Simulation summary

## Rh7Ag intermetallic (Fm-3m, cubic)
GFN1-xTB (tight binding) results
shear modulus (Hill average): 47.94 GPa
Young's modulus (Hill average): 132.0 GPa
elastic constant C11: 246.8 GPa
elastic constant C12: 144.2 GPa
elastic constant C44: 45.83 GPa
Poisson's ratio (Hill average): 0.377

## ruthenium palladium nickel boride RuPdNi2B2 (Fmm2, orthorhombic)
SevenNet-0 (machine-learned potential) results
formation energy: -0.18 eV per atom

## Ti2V4MoWSi4 (Cm, monoclinic)
r²SCAN+SOC results
calculated band gap: 0.00 eV

## ZnSiO3 (Amm2, orthorhombic)
GW (G₀W₀@HSE06) results
calculated band gap: 6.21 eV

## GeSn4S7Se3 (P3m1, trigonal)
r²SCAN+rVV10 results
volume: 23.3 Å³ per atom

## vanadium scandium oxide VScO3 (P6_3/mmc, hexagonal)
MACE-MPA-0 (machine-learned potential) results
volume: 12.0 Å³ per atom

## La2NiSnO6 (P4/mmm)
LAK results
calculated band gap: 0.54 eV

## Zr3Mn2Cu intermetallic (Cmmm, orthorhombic)
DFT-r2SCAN results
density: 7.531 g/cm³
mean distance to the nearest neighbour: 2.723 Å
lattice constant a: 4.571 Å
lattice constant b: 13.35 Å
lattice constant c: 3.231 Å
mean distance from the Mn site to its 8 nearest neighbours: 2.759 Å

## Hf2Pd3Au4 intermetallic (C2/m, monoclinic), +2.4% strain along [010], no Poisson relaxation
DFT-HSE06 results
calculated band gap: 0.00 eV

## hafnium palladium silicide Hf3Pd4Si4 (Immm, orthorhombic)
PET-OMat-S (machine-learned potential) results
shear modulus (Hill average): 78.21 GPa
Young's modulus (Hill average): 202.8 GPa
Poisson's ratio (Hill average): 0.296
longitudinal speed of sound in a polycrystal: 5.184 km/s
transverse speed of sound in a polycrystal: 2.788 km/s
elastic Debye temperature: 367.0 K

## PtCoGeSi (Pm, monoclinic)
BLYP results
density of states within about 0.2 eV of the Fermi level: 0.327 states/eV per atom

## Ti2Co4GaAl intermetallic (P4/mmm, tetragonal)
OFR2 results
remark: doubtful: it includes the strain energy of another functional's geometry
formation energy: -0.51 eV per atom

## MgCo2BiO6 (R3), -3% biaxial strain in the (0001) plane
DFT-r2SCAN results
calculated band gap: 0.00 eV

## La3B2C2N2 (C2/m, monoclinic)
HSE12 results
density of states within about 0.2 eV of the Fermi level: 0.159 states/eV per atom

## barium zinc oxide BaZnO2 (P4/nmm, tetragonal)
SevenNet-l3i5 (machine-learned potential) results
volume: 15.8 Å³ per atom
expt.: BaZnO2 (P3121): volume = 16.84 Å³/atom (diffraction)

## In2Al2STe3 (P3m1, trigonal), biaxial ε∥ = +2%, (0001) plane
rev-vdW-DF2 results
remark: doubtful: the gap is so narrow that the bands may be inverted
hole mass (harmonic mean over directions): 0.165 m_e